Computed values

SevenNet-l3i5 (machine-learned potential) run on orthorhombic W2PdNi (Pmmm) finished: mean atomic volume = 15 A^3/atom
r2SCAN+D3(BJ) run on In3GaSe3S (P3m1) finished: mean atomic volume = 27 A^3/atom
GGA-PBEsol run on trigonal GaAlN2 (P3m1), (0001) biaxial strain, ε = +2% finished: mean atomic volume = 11 A^3/atom
rev-vdW-DF2 run on ScGe2SbSe5 (P3m1), -1.5% uniaxial strain along [1-100] finished: mean atomic volume = 24 A^3/atom
GGA-PBE run on w-InN finished: mean atomic volume = 16 A^3/atom; vs measured: volume 15.39 Å³/atom (diffraction)
GGA-PBEsol run on NiTe (P63/mmc) finished: mean atomic volume = 18 A^3/atom
MACE-MPA-0+D3(BJ) (machine-learned potential) run on GaAl3O6 (R-3), R-3 order with 12% unlike pairs finished: mean atomic volume = 9 A^3/atom
vdW-DF-cx run on rhombohedral AgBiSe2 (R-3m) finished: mean atomic volume = 25 A^3/atom; vs measured: volume 24.77 Å³/atom (diffraction)
GGA-PBE run on rhombohedral Nb2CSi (R-3m), under an applied pressure of 10 GPa finished: mean atomic volume = 14 A^3/atom
r2SCAN meta-GGA run on La2NiSiS6 (P4/mmm) finished: mean atomic volume = 19 A^3/atom
GGA-PBEsol run on Pt3IrAl4 (R3), +2% uniaxial strain along [0001] finished: mean atomic volume = 14 A^3/atom
r2SCAN+rVV10 run on orthorhombic NiSi (Pmmn) finished: mean atomic volume = 11 A^3/atom; vs measured: NiSi (Pnma): volume 12.15 Å³/atom (diffraction)
DFT-LDA run on tetragonal Si2GeSn (P-4m2) finished: mean atomic volume = 24 A^3/atom
GGA-PBEsol run on tetragonal YAl4N5 (I4/m) finished: mean atomic volume = 10 A^3/atom
PET-OMat-S (machine-learned potential) run on CuPt-ordered InGaSb2 (R3m), (0001) biaxial strain, ε = -1.5% finished: mean atomic volume = 33 A^3/atom
GGA-PBEsol run on hcp Co, (0001) biaxial strain, ε = +2% finished: mean atomic volume = 11 A^3/atom; vs measured: unstrained Co (P63/mmc): volume 11.08 Å³/atom (diffraction)
r2SCAN meta-GGA run on α-cristobalite SiO2 finished: mean atomic volume = 14 A^3/atom; vs measured: volume 14.35 Å³/atom (diffraction)
PET-OMAD-S (machine-learned potential) run on TaW3O8 (Pmmm), -0.75% biaxial strain in the (100) plane finished: mean atomic volume = 11 A^3/atom
ADP (force field) run on α-Zr (P63/mmc), -1.2% biaxial strain in the (0001) plane finished: mean atomic volume = 23 A^3/atom; vs measured: unstrained Zr (P63/mmc): volume 23.28 Å³/atom (diffraction)
GGA-PBE run on monoclinic WVO4 (P21/c), ISPIN = 1 finished: mean atomic volume = 11 A^3/atom
revPBE run on tetragonal InBAs2 (P-4m2) finished: mean atomic volume = 21 A^3/atom
PET-OMat-S (machine-learned potential) run on orthorhombic TaVN2 (Amm2), (001) biaxial strain, ε = -0.8% finished: mean atomic volume = 10 A^3/atom
r2SCAN+D3(BJ) run on InTe (Fm-3m), at 4 GPa finished: mean atomic volume = 27 A^3/atom; vs measured: InTe (Fm-3m) at ambient pressure: volume 29.22 Å³/atom (diffraction)
GGA-PBE run on B2 RhAl, under an applied pressure of 5 GPa finished: mean atomic volume = 13 A^3/atom